First-principles data

Q: What does revPBE+D3 give for O'3-NaNiO2 (space group C2/m) (remark: in its own antiferromagnetic order)?
A: The magnetization M is 0.00 μ_B/atom.

Q: What does BLYP give for ZrW2O8 (space group P213)?
A: The mean atomic volume is 18.6 Å3/atom.
Experimentally, it has a volume of 17.44 Å³/atom (diffraction).

Task: estimate the HSEsol result for chalcopyrite CuFeS2 (remark: without LO-TO splitting).
Answer: highest optical phonon frequency at Γ 370 cm-1

Q: What does BEEF-vdW give for antifluorite Li2S (space group Fm-3m)?
A: The formation energy per atom is -1.41 eV atom⁻¹.
In experiments on it, the formation enthalpy is -441.4 kJ/mol, or -1.525 eV/atom (298 K).